DFT results

| Crystal | Symmetry | Method | Result | measured |
|---|---|---|---|---|
| Ba₂TiO₄ (dibarium titanate) | P6₂22, hexagonal | r²SCAN | computed least direct gap 3.62 eV | - |
| Cd3Zn13O2S14 | P-4m2 | HSE06 | computed least direct gap 1.45 eV; computed band gap with spin-orbit coupling 1.43 eV | - |
| In3ClF2 | R3 | HSE06 | computed least direct gap 2.35 eV; computed band gap with spin-orbit coupling 2.11 eV | - |
| Zr₉O₁₀ | Amm2, orthorhombic | HSE06 | computed least direct gap 0.74 eV | - |
| Cd₁₆O₃S₁₃ | P4̄m2, tetragonal | HSE06 | computed least direct gap 1.47 eV; computed band gap with spin-orbit coupling 1.45 eV | - |
| PbHfO₄ | P2/c, monoclinic | HSE06 | computed least direct gap 3.25 eV | - |
| ZnMnO2 | P3m1 | HSE06 | computed least direct gap 1.74 eV | - |
| 3C-carborundum | - | r²SCAN | computed least direct gap 5.04 eV | smallest direct gap = 6.0 eV (cubic, 300 K) |
| MgVO₂ | I4₁/amd, tetragonal | HSE06 | computed least direct gap 3.77 eV | - |
| NaCuS | P63/mmc | HSE06 | computed least direct gap 1.52 eV | - |
| Sr2Cd2SbAsF2 | Pmma | HSE06 | computed least direct gap 1.68 eV; computed band gap with spin-orbit coupling 1.52 eV | - |
| In₃GaN₄ | Pmn2₁, orthorhombic | HSE06 | computed least direct gap 1.13 eV; computed band gap with spin-orbit coupling 1.13 eV | - |
| ZnGa₂SnP₄ | P4̄2m, tetragonal | r²SCAN | computed least direct gap 1.20 eV | - |
| Y₂O₂(O₂) | P31m, trigonal | r²SCAN | computed least direct gap 4.45 eV | - |
| MgInF₃ | Pm3̄m, cubic | HSE06 | computed least direct gap 4.05 eV; computed band gap with spin-orbit coupling 3.65 eV | - |
| Zn5Mn4O9 | Cmc21 | HSE06 | computed least direct gap 1.99 eV | - |
| Ca3Hf2O7 | Cmc21 | HSE06 | computed least direct gap 6.26 eV; computed band gap with spin-orbit coupling 6.14 eV | - |
| spinel zinc cobaltite | - | HSE06 | computed least direct gap 4.04 eV | ZnCo2O4 (Fd-3m): optical gap = 2.26 eV (film, optical transmission) |
| CdIn₂GeN₄ | I4̄2m, tetragonal | HSE06 | computed least direct gap 1.15 eV; computed band gap with spin-orbit coupling 1.16 eV | - |
| NH₄Lu₂Be₂F₁₁ | P6₃, hexagonal | HSE06 | computed least direct gap 8.53 eV | - |
| Be₂HfF₈ | P4̄n2, tetragonal | HSE06 | computed least direct gap 9.31 eV | - |
| InGaTeO₆ | P321, trigonal | HSE06 | computed least direct gap 3.63 eV | - |
| TeO₃ (tellurium(VI) oxide) | P3̄1c, trigonal | HSE06 | computed least direct gap 2.46 eV; computed band gap with spin-orbit coupling 2.46 eV | TeO3 (VF3-type rhombohedral (phase I, beta-TeO3), R-3c): band gap = 3.25 eV (powder) |